Calculated properties

| compound | symmetry | case | theory | calculated bandgap energy [eV] | observed |
|---|---|---|---|---|---|
| scheelite-type YVO4 | I41/a | - | TM | 3.05 | YVO4 (zircon, I41/amd): band gap 3.8 eV (single crystal, optical absorption and reflectance) |
| tetragonal Bi2Sc2O | P4/mmm | at 8 GPa | PBEsol+SOC | 0.00 | - |